DFT results

compound & space group & system & lab value & functional & remark & result \\
\hline
WSTe & Cm, #8 & isolated sheet, 1-layer-thick film & - & MACE-MPA-0+D3(BJ) (machine-learned potential) & - & cleavage energy 0.56 J m-2 \\
Cu$_{4}$LaCaGe$_{4}$ & C2/m, #12 & neutral copper interstitial ($\mathrm{Cu_{i}}$), supercell size: 30 atoms, reference: pure elements & - & DFT (PBE) & - & ΔE$_{f}$ 1.57 eV \\
Mo$_{2}$SSe$_{3}$ & P2$_{1}$/m, #11 & isolated sheet, 1-layer-thick film & - & HSE06@PBE & - & theoretical minimum direct band gap 2.137 eV \\
SnZrS$_{4}$ & - & isolated sheet & - & hybrid DFT (HSE06) & - & IP 7.26 eV \\
BiSeI(010) surface & Pnma, #62 & 6.3 Å thick & BiSeI (Pnma): optical gap 1.29 eV (roughly, at an unstated temperature, by diffuse reflectance, on a single crystal) & hybrid DFT (HSE06) & - & theoretical E$_{gap}$ 2.13 eV \\
AgPS$_{3}$ & C2/m, #12 & neutral phosphorus interstitial ($\mathrm{P_{i}}$), 30-atom simulation cell & - & DFT (PBEsol) & - & net spin magnetic moment per cell 1 μB; maximum atom-resolved spin moment 0.157 μB \\
PbGe5 & C2/m & (110) surface, 8.0 Å film & - & r2SCAN+D3(BJ) & doubtful: it includes the strain energy of another functional's geometry & surface energy 0.91 J m-2 \\
AlLiO$_{2}$(001) surface & P4$_{1}$2$_{1}$2, #92 & 6.3 Å thick & - & DFT (PBEsol) & - & electron affinity (EA) 2.53 eV \\
zinc-blende AlP & F-43m & (110) surface, 7.8 Å film & - & DFT (r2SCAN) & - & electron affinity (EA) 4.27 eV \\
Al$_{3}$In$_{2}$As$_{5}$ & Imm2, #44 & - & - & DFT (PBEsol) & - & volume 24.9 Å^3/atom \\
Zn$_{2}$CaAsSb(11$\bar{2}$0) surface & P3m1, #156 & 8.5 Å thick & - & DFT (r2SCAN) & - & IP 4.27 eV \\
GeSb2Se2Te2 & - & sheet & - & DFT-LDA & doubtful & electron affinity (EA) 5.68 eV \\
PdSi & P213 & (001) surface, 4.8 Å film & - & DFT (r2SCAN) & doubtful: it includes the strain energy of another functional's geometry & surface energy 0.58 J m-2 \\
MnO$_{2}$ & - & (100)-oriented slab, ~9 Å thick, outermost O replaced by Se & - & DFT (PBEsol) & - & magnetic moment 1.00 μB per atom \\
Cd$_{3}$SSe$_{2}$ & P3m1, #156 & neutral vacancy on the cadmium sublattice (VCd) (site 3 of 6), supercell size: 36 atoms, reference: pure elements & - & PET-OMat-S (machine-learned potential) & - & ΔE$_{f}$ 3.54 eV \\
CdNb$_{3}$ & Pm$\bar{3}$n, #223 & - & - & DFT (PBEsol) & - & volume 17.9 Å^3/atom \\
Cu3Au-type Zn$_{3}$Ti(111) surface & - & 8.9 Å thick & - & DFT (PBEsol) & - & work function Φ 4.14 eV \\
Sb$_{4}$SeTe$_{5}$ & C2/m, #12 & zinc on the antimony site (ZnSb) (next to 3 Se and 3 Te), on 1 of 12 sublattice sites & - & PBE+D3(BJ) & - & unit-cell parameter a 7.231 Å; b-axis lattice constant 4.228 Å; cell length c 19.76 Å; average distance from the dopant site to its 6 nearest neighbors 2.896 Å; atomic volume change ΔΩ/Ω$_{0}$ -1.743 % \\
TiZrSi$_{2}$ & P2$_{1}$/m, #11 & - & - & MACE-MPA-0 (machine-learned potential) & - & volume 16.3 Å^3/atom \\
Sb$_{2}$S$_{3}$ & - & cadmium on the antimony site (CdSb) (5-fold site) in a sheet, doped with 8.33% cadmium & - & DFT (PBE) & - & thickness t measured between outermost atomic centres 5.129 Å; average distance from the dopant site to its 5 nearest neighbors 2.698 Å; areal strain based on area per atom -2.559 % \\
GeSiO$_{4}$(010) surface & P2$_{1}$/c, #14 & 10.9 Å thick & - & DFT (PBEsol) & doubtful: it includes the strain energy of another functional's geometry & surface energy 1.21 J m-2 \\
Nb$_{2}$PdS$_{6}$ & C2/m, #12 & - & - & PBE+D3(BJ) & - & DOS near E$_{F}$ (about ±0.2 eV) 0.166 states/eV per atom \\
WMo3O12 & Amm2 & sheet, 1 layer & - & r2SCAN+rVV10 & doubtful & electron affinity (EA) 8.01 eV \\
LiYSe2 & R-3m & Zr substituting for Y, 25% Zr & - & HSE03 & doubtful & net spin magnetic moment per cell 0.250 μB; maximum atom-resolved spin moment 0.147 μB \\